| Compound | Symmetry | Method | Volume [Å^3/atom] | measured |
|---|---|---|---|---|
| Sc4C3N | Pm-3m | MACE-MPA-0 (machine-learned potential) | 13 | - |
| PdNiTe4 | C2/m | SevenNet-l3i5 (machine-learned potential) | 24 | - |
| antifluorite K2PtCl6 | Fm-3m | DFT-LDA | 23 | volume 25.08 Å³/atom (22 K, diffraction) |
| ordered Ge0.2Si0.8C | Cm | GGA-PBE | 11 | - |
| Hf6CN5 | C2/m | GGA-PBEsol | 12 | - |
| ordered In0.5Ga0.5P0.5As0.5 | Pmm2 | optB88-vdW | 25 | - |
| YAl2 | I4_1/amd | GGA-PBE | 20 | - |
| sinoite (Si2N2O) | - | DFT-LDA | 12 | volume 11.82 Å³/atom (diffraction) |